crystal & space group & case & theory & remark & result & measured \\
\hline
CuGeLa & No. 194 & (11$\bar{2}$0) slab, 6.4 Å film & PBE & - & DOS near E$_{F}$ (about ±0.2 eV) 0.843 states/eV per atom & - \\
Au & Im-3m & - & PBE & - & unit cell dimension a 3.298 Å & - \\
α-germanium telluride & - & (11$\bar{2}$0) slab, 4.2 Å film & SCAN & - & CBM depth below vacuum 4.12 eV & GeTe (R3m): electron affinity = 4.2 eV (2e+20 carriers per cm³, from Al-Al2O3-GeTe junction, tunnelling) \\
AlGaN$_{6}$Sc$_{4}$ & No. 12 & (010) slab, 4.6 Å film & vdW-DF-cx & doubtful: it includes the strain energy of another functional's geometry & γ$_{surf}$ 3.40 J m-2 & - \\
InGa4P5 & Cm & (010) surface, 7.8 Å film & r2SCAN & - & CBM depth below vacuum 4.03 eV & - \\
Al$_{10}$MoW & No. 149 & neutral V$_{\mathrm{Al}}$ (site 2 of 5), 36-atom cell & LDA & - & DOS near E$_{F}$ (about ±0.4 eV) 0.284 states/eV per atom & - \\
C$_{5}$Si$_{4}$Sn & No. 156 & - & HSE03 & - & calculated largest gap near E$_{F}$ 1.453 eV; calculated energy of the lowest unoccupied state relative to the highest occupied state 1.453 eV & - \\
PtS$_{4}$Sn & - & two-dimensional crystal & revPBE & - & CBM depth below vacuum 4.67 eV & - \\
AuPdSn$_{8}$ & No. 21 & - & PET-OMat-S (machine-learned potential) & - & V/N 25.7 Å3/atom & - \\
Cl$_{4}$Cs$_{2}$InLi & No. 99 & S$_{\mathrm{Cl}}$ (next to 1 Li), 1 in 16 & PBE+D3 & - & total spin moment m$_{s}$ of the cell 1 μ_B; maximum spin magnetic moment on a single atom 0.774 μ_B & - \\
HfN$_{2}$V & No. 187 & (11$\bar{2}$0) slab, 8.9 Å film & r2SCAN & doubtful: it includes the strain energy of another functional's geometry & γ$_{surf}$ 1.43 J m-2 & - \\
α-calcium fluoride & - & neutral V$_{\mathrm{F}}$, 24-atom cell, Ca-rich & PET-OMat-S+D3(BJ) (machine-learned potential) & - & ΔE$_{f}$ 0.92 eV & - \\
S$_{5}$SeZn$_{6}$ & No. 156 & neutral V$_{\mathrm{S}}$ (site 2 of 5), 36-atom cell, from the pure elements & PW91 & doubtful: it includes the strain energy of another functional's geometry & ΔE$_{f}$ 3.24 eV & - \\
alpha-Al2O3 & R-3c & (10-11) surface, 9.9 Å film & r2SCAN+D3(BJ) & - & γ$_{surf}$ 2.76 J m-2 & Al2O3 (R-3c): mean surface energy = 1 J/m² (from equilibrium with liquid nickel, sessile drop) \\
Ga4AlSb5 & Imm2 & (100) surface, 4.4 Å film & PBE & - & CBM depth below vacuum 3.87 eV & - \\
wurtzite MgSe & P63mc & (10-10) surface, 7.3 Å film & PBEsol & - & CBM depth below vacuum 3.60 eV & - \\
silver nitrite (AgNO$_{2}$) & No. 44 & two-dimensional crystal, 1 layer & rev-vdW-DF2 & - & calculated E$_{g}$ 1.18 eV & - \\
O$_{4}$SnZr & No. 88 & - & rigid-ion Morse (force field) & - & V/N 11.3 Å3/atom & - \\
O$_{4}$SiSn & No. 3 & N$_{\mathrm{O}}$ (site 5 of 6), 4.17% N & RPBE & - & total spin moment m$_{s}$ of the cell 1 μ_B; maximum spin magnetic moment on a single atom 0.512 μ_B & - \\
Al3Sn & I4/mmm & neutral Al vacancy (site 2 of 2), 32-atom cell & WC & doubtful & DOS near E$_{F}$ (about ±0.4 eV) 0.486 states/eV per atom & - \\
BaGa2H2 & P-3m1 & Si substituting for Ga, 1 in 12 & r2SCAN & - & unit cell dimension a 4.491 Å; c-axis lattice parameter 4.964 Å; per-atom volume change ΔV/V$_{0}$ -0.861 % & - \\
MoS$_{8}$Sn$_{3}$ & No. 166 & - & MS2 & - & DOS near E$_{F}$ (about ±0.4 eV) 0.453 states/eV per atom & - \\
L12 AlZr$_{3}$ & - & (111) slab, 5.1 Å film & PBEsol & doubtful: it includes the strain energy of another functional's geometry & γ$_{surf}$ 1.82 J m-2 & - \\
delafossite PdCoO2 & R-3m & (11-20) surface, 5.7 Å film & PBEsol+U & - & DOS near E$_{F}$ (about ±0.2 eV) 0.321 states/eV per atom & - \\
BeSe$_{2}$Zn & No. 156 & neutral Be$_{\mathrm{Zn}}$, 36-atom cell & HSE06@PBE & - & calculated largest gap near E$_{F}$ 3.316 eV; calculated energy of the lowest unoccupied state relative to the highest occupied state 3.316 eV & - \\
SSeTi & No. 164 & Br$_{\mathrm{S}}$, 1 in 8 & r2SCAN+D3(BJ) & - & substitutional energy -0.17 eV & - \\
BP & P63/mmc & sheet, 5 layers & HSEsol & - & calculated min. direct gap 0.304 eV & BP (F-43m): smallest direct gap = 4.25 eV (film, photo- and electroreflectance) \\
β′-CuZn & - & (110) slab, 10.3 Å film & optB88-vdW & - & γ$_{surf}$ 1.65 J m-2 & - \\
Ti4GeSi7 & C2 & - & LDA & - & DOS near E$_{F}$ (about ±0.4 eV) 0.340 states/eV per atom & - \\
orthorhombic NiGe & Pnma & (100) surface, 7.9 Å film & r2SCAN & - & calculated E$_{g}$ 0.00 eV & - \\
indium phosphide (InP) & - & - & CHGNet 0.3.0 (machine-learned potential) & - & isotropic shear modulus μ (Hill approximation) 15.86 GPa; VRH-averaged elastic modulus E 42.52 GPa; elastic constant C$_{11}$ 62.52 GPa; elastic constant C$_{12}$ 35.32 GPa; elastic constant C$_{44}$ 17.58 GPa; isotropic Poisson ratio (VRH) 0.340 & shear modulus = 34.3 GPa (isotropic average of measured elastic constants), Young's modulus = 95 GPa (polycrystal), C11 = 102.2 GPa (zinc blende, 300 K), C12 = 56.1 GPa, C44 = 46 GPa (cubic ZnS structure), Poisson's ratio = 0.37 (zincblende, single crystal, 300 K, stress and strain within (111) plane, derived from measured elastic constants, ultrasound velocity) \\
CoGe$_{2}$Mn & No. 12 & (100) slab, 5.5 Å film & PBEsol & - & γ$_{surf}$ 1.91 J m-2 & - \\